When TlInAl2Br8 [#148] is calculated with r2SCAN + SOC, the valence-band spin-splitting energy is 0.00 meV, the spin-splitting parameter α of the valence band is 0.00 eV Å, the magnitude of the conduction-band spin splitting is 0.00 meV and the conduction-band spin-splitting coefficient α is 0.00 eV Å. We ran DFT-r2SCAN on Fe2CoPt5 [#55] and found that its Fe magnetic moment is 3.47 μB and its Co magnetic moment is 2.14 μB. We ran DFT-r2SCAN on La2CoB10 [#55] and found that its B 2p orbital occupancy per atom is 2.4 and its DOS-weighted average of E − E_F over occupied B 2p states is -4.80 eV. We ran r2SCAN+U on MnCr2IrO8 [#65] and found that its bulk resistivity times mean free path along the axis where the product is largest is 95.6 ×10⁻¹⁶ Ω m² and its charge-current spin polarization P_j is 96 %. We ran DFT-r2SCAN on TmPtAs [#194] and found that its imaginary part of the interband dielectric function at 0.5 eV is 10, its imaginary part of the interband dielectric function at 0.75 eV is 36, its imaginary part of the interband dielectric function at 1 eV is 26, its imaginary part of the interband dielectric function at 1.25 eV is 17, its imaginary part of the interband dielectric function at 1.5 eV is 19 and its imaginary part of the interband dielectric function at 2 eV is 14. We ran DFT-r2SCAN on Ca2Rh4PdSb3 [#115] and found that its mean Bader effective charge Q_B of Ca is 1.44 e, its mean Bader effective charge Q_B of Rh is -0.71 e, its mean Bader effective charge Q_B of Pd is -0.39 e and its mean Bader effective charge Q_B of Sb is 0.11 e. We ran DFT-r2SCAN on SrSn4 [#74] and found that its imaginary part of the interband dielectric function at 0.5 eV is 123, its imaginary part of the interband dielectric function at 0.75 eV is 92, its imaginary part of the interband dielectric function at 1 eV is 56, its imaginary part of the interband dielectric function at 1.25 eV is 44, its imaginary part of the interband dielectric function at 1.5 eV is 32 and its imaginary part of the interband dielectric function at 2 eV is 22. When Ba3GaAs [#12] is calculated with r2SCAN+rVV10 (remark: elastically unstable), the mass density is 4.94 g/cc. When Rb3TiCl4F2 [#139] is calculated with r2SCAN+U+rVV10 shifted to the HSE06 gap, the energy at which direct absorption first reaches 1 per micrometre is 4.86 eV, the calculated absorption threshold measured from the band-gap energy is 1.16 eV, the energy at which direct absorption first reaches 10 per micrometre is 6.32 eV, the direct absorption coefficient at 589 nm is 0.00 per μm and the ideal solar cell efficiency η (thickness L = 0.5 μm, direct absorption) is 0.0 %. When SrEuAuSb [#216] is calculated with r2SCAN+rVV10, the Eu 5d orbital occupancy per atom is 1.6, the Eu 4f orbital occupancy per atom is 6.9, the Eu 4f-band center vs. VBM (occupied states) is -0.41 eV, the Au 5d orbital occupancy per atom is 9.8, the Au 5d-band center vs. VBM (occupied states) is -4.52 eV and the Sb 5s orbital occupancy per atom is 1.6. When Ba2AcNpO6 [#14] is calculated with r2SCAN+U, the largest sphere-integrated spin magnetic moment is 1.85 μB and the total energy of the lowest non-AM ordering minus that of the lowest AM ordering is -0.7 meV per magnetic atom. When ZrO2 (zirconium(IV) oxide) [#12] is calculated with DFT-r2SCAN, the average volume per atom is 14.9 Å³ per atom. When ZrO2 (P21/c) is measured, the volume is 11.70 Å³/atom (diffraction). When La3In3AlGe2 [P-62m] is calculated with DFT-r2SCAN, the reflectance at a wavelength of 450 nm is 59 %, the reflectance at a wavelength of 550 nm is 56 %, the reflectance at a wavelength of 633 nm is 52 % and the reflectance at a wavelength of 650 nm is 53 %. When K2Be2Si3O9 [#14] is calculated with DFT-r2SCAN, the CBM effective mass is 0.53 mₑ. When BaCr2P2 [I4/mmm] is calculated with DFT-r2SCAN, the imaginary part of the interband dielectric function at 0.5 eV is 26, the imaginary part of the interband dielectric function at 0.75 eV is 27, the imaginary part of the interband dielectric function at 1 eV is 10, the imaginary part of the interband dielectric function at 1.25 eV is 7.3, the imaginary part of the interband dielectric function at 1.5 eV is 6.5 and the imaginary part of the interband dielectric function at 2 eV is 7.0. We ran DFT-r2SCAN on La3Pd5 [#63] and found that its mean Bader atomic volume of lanthanum is 21.3 Å³ and its mean Bader atomic volume of palladium is 22.6 Å³.